Ru2GaP (P4/mmm) by r2SCAN meta-GGA -> lattice constant a 2.929 Å, lattice constant c 6.005 Å
spinel GeCu2O4 (I41/amd) by GAM -> largest spin moment on one atom 0.509 μB; vs experimental value: ordered moment = 0.89 μB (for Cu, 2 K, neutron powder diffraction)
BaMg3 (P63/mmc) by PET-MAD-S 1.6 (machine-learned potential) -> volume 34.2 Å³/atom
Ag7Al (I4/mmm), (100) surface plane, 10.1 Å film by HSE06 hybrid DFT -> work function 4.17 eV
Li4Ca2MgSi2N6 (C2/m), As atom occupying a N lattice site (As_N) (7-fold site), 16.7% As by HSE06 hybrid DFT -> lattice constant a 6.117 Å, lattice constant b 10.55 Å, lattice constant c 5.981 Å, mean distance from the doped site to its nearest neighbour 2.347 Å, change in volume per atom 20.53 %
Fe2Co3Pd (P3m1) by MS-B86bl -> density of states within about 0.4 eV of the Fermi level 0.920 states/eV per atom, spin polarisation near the Fermi level -63.32 %, largest spin moment on one atom 2.756 μB
In2Te (P-3m1), (0001) surface plane, 5.5 Å film by DFT-LDA -> electron affinity 4.11 eV
NdY3S6 (P21/m), (100) surface plane, 10.3 Å film by DFT (PBEsol) -> mean distance to the nearest neighbour 2.656 Å, distance between the film's outermost nuclei 9.763 Å, shortest distance between two atoms 2.467 Å
SbAs2Se6 (C2/c), (010) surface plane, 10.4 Å film by HSE06 hybrid DFT -> work function 5.60 eV
La2PdZn (P21/m), Al atom occupying a Zn lattice site (Al_Zn), 1 in 8 by DFT (PBEsol) -> density of states within about 0.4 eV of the Fermi level 0.994 states/eV per atom
Ga4AlSb5 (I-4m2), neutral Sb-on-Al antisite, 50-atom cell by mTASK -> calculated widest gap near the Fermi level 0.738 eV, calculated gap between filled and empty levels 0.139 eV; vs experimental value: Al0.2Ga0.8Sb (alloy, F-43m): band gap = 0.94 eV (300 K, cast ingot, p-type 8.6e17 to 2.8e18 cm-3, optical)
In3Al2P4Sb (Cm), neutral In vacancy (V_In) (site 3 of 3), 30-atom cell, from the pure elements by PET-OMat-S+D3(BJ) (machine-learned potential) -> defect formation energy 3.77 eV